First-principles data

tetragonal YB$_{4}$ (#127) by PET-MAD-S 1.6 (machine-learned potential) => volume 10.2 Å³/atom [expt.: volume 10.16 Å³/atom (diffraction)]
orthorhombic ZrW (#65) by EAM (force field) => volume 18.5 Å³/atom
monoclinic Mg$_{5}$AgAuZn$_{5}$ (#6), -0.5% (010) biaxial strain by PET-MAD-S 1.6 (machine-learned potential) => volume 17.8 Å³/atom
tetragonal In$_{2}$Cd (#139) by PBE+D4 => volume 25.3 Å³/atom
Ge3C2 (Cm), +1.5% biaxial strain in the (001) plane by GFN1-xTB (tight binding) (remark: doubtful: it relaxed to a cell whose proportions differ from the given one's by over 8%) => volume 14.9 Å³/atom
monoclinic Ba$_{2}$LaSbO$_{6}$ (#12), external pressure of 6 GPa by DFT-PBEsol => volume 15.3 Å³/atom
monoclinic WTi$_{3}$Si$_{2}$Ge$_{2}$ (#6), -3.6% (001) biaxial strain by PET-OMat-S (machine-learned potential) => volume 14.7 Å³/atom
orthorhombic HfGe$_{2}$NbO$_{8}$ (#21), -2.4% [010] uniaxial strain by DFT-PBE => volume 12.7 Å³/atom
rhombohedral SnGe$_{4}$SeTe$_{4}$ (#160) by DFT-PBEsol => volume 26.3 Å³/atom
monoclinic Ge$_{5}$SiN$_{8}$ (#6) by DFT-PBEsol => volume 12.2 Å³/atom
rhombohedral AgBS$_{2}$ (#160) by PET-OMat-S (machine-learned potential) => volume 16.6 Å³/atom
K2TaNbO6 (P4/mmm) by DFT (LDA) => volume 12.4 Å³/atom
HfZrTi2O8 (C222), -1% uniaxial strain along [010] by PET-OMat-S (machine-learned potential) => volume 13.0 Å³/atom
orthorhombic Sn$_{2}$AsF (#31) by rev-vdW-DF2 => volume 25.4 Å³/atom
WMoN2 (P-3m1) by PET-OMat-S (machine-learned potential) => volume 10.2 Å³/atom
cubic RbCl (#221), -0.5% (110) biaxial strain by PET-OMat-S (machine-learned potential) => volume 31.9 Å³/atom [expt.: unstrained RbCl (Fm-3m): volume 35.60 Å³/atom (diffraction)]